First-principles data

compound  space group  theory  remark  atomic volume [A^3/atom]  experimental value
ZrMo2O8  P-3m1  HSE06+D3  doubtful: two programs disagree under rVV10  16.4  ZrMo2O8 (C2/c): volume 13.00 Å³/atom (diffraction)